We ran r2SCAN+rVV10 on B1 RbF and found that its static dielectric constant is 5.8. Experimentally, RbF (Fm-3m) has a static permittivity of 6.5 (NaCl structure, 300 K, 500 Hz to 20 MHz).
When villiaumite (NaF) is calculated with BLYP, the static dielectric constant is 5.7. In the lab, it shows a static permittivity of 4.9 (NaCl type).
When monoclinic perovskite BiMnO$_3$ in No. 15 is calculated with PBE+U, the static dielectric constant is 42.3. Measurements on it find a static permittivity of 18.5 (monoclinic distorted perovskite, single crystal, 300 K, infrared reflectivity).
When tetragonal KN$_3$ is calculated with B3LYP, the static dielectric constant is 6.2. Experimentally, it has a static permittivity of 6.9.
When cubic perovskite RbMnF$_3$ is calculated with HSE06+D3, the static dielectric constant is 8.0. As measured, it has a static permittivity of 9.02 (300 K, from infrared reflection analysis, infrared reflectivity).
When tetragonal BaMoO$_4$ is calculated with revPBE+D3, the static dielectric constant is 10.3. As measured, BaMoO4 (I41/a) has a static permittivity of 8.6 (polycrystal, microwave dielectric measurement).
When 1T-ZrS$_2$ is calculated with HSEsol, the static dielectric constant is 27.5. Experiment gives ZrS2 (P-3m1) a static permittivity of 34.5 (CdI2 type, in the basal plane, 298 K, infrared reflectance).
We ran r2SCAN0 on cubic BaZrO$_3$ in No. 221 and found that its static dielectric constant is 43.5. Experiment gives it a static permittivity of 43 (ceramic, at 1 MHz).
We ran r2SCAN, with HSE06's ε∞ on T′-Nd2CuO4 in I4/mmm and found that its static dielectric constant is 16.3. When it is measured, the static permittivity is 19.3 (single crystal, in the basal plane, 300 K, infrared reflectance).
We ran HSE06+D3 on monazite SmPO$_4$ and found that its static dielectric constant is 10.6. As measured, it has a static permittivity of 11.1 (ceramic, at microwave frequency).
When YGG (Y$_3$Ga$_5$O$_{12}$) is calculated with r2SCAN0, the static dielectric constant is 11.6. In the lab, Y3Ga5O12 (Ia-3d) shows a static permittivity of 11.56 (microwave dielectric ceramic).
When kotoite-type Mg$_3$(BO$_3$)$_2$ is calculated with B3LYP, the static dielectric constant is 7.5. In experiments on Mg3(BO3)2 (Pnnm), the static permittivity is 7.2 (ceramic, at 16 GHz).
When the thulium iron oxide TmFeO$_3$ in No. 62 is calculated with PBE+U, the static dielectric constant is 29.4.
We ran DFT-HSE06 on spinel Ag$_2$MoO$_4$ and found that its static dielectric constant is 11.9. As measured, Ag2MoO4 (Fd-3m) has a static permittivity of 8.08 (ceramic, microwave, sintered at 450 C).
We ran revPBE+D3 on sillenite-type Bi$_{12}$GeO$_{20}$ and found that its static dielectric constant is 32.6. In the lab, it shows a static permittivity of 38 (298 K, clamped).
When rock-salt SrS in Fm-3m is calculated with PBE0, the static dielectric constant is 10.6. When SrS (Fm-3m) is measured, the static permittivity is 9.4.